Simulation summary

NbScPb2O6 (space group Pmm2, #25); mBJ; calculated electronic band gap 2.88 eV; vs experimental value: NbScPb2O6 (alloy, Pm-3m): band gap 3.2 eV (optical absorption edge)
B3P2N (space group Cmc2_1, #36); PBE; calculated electronic band gap 1.74 eV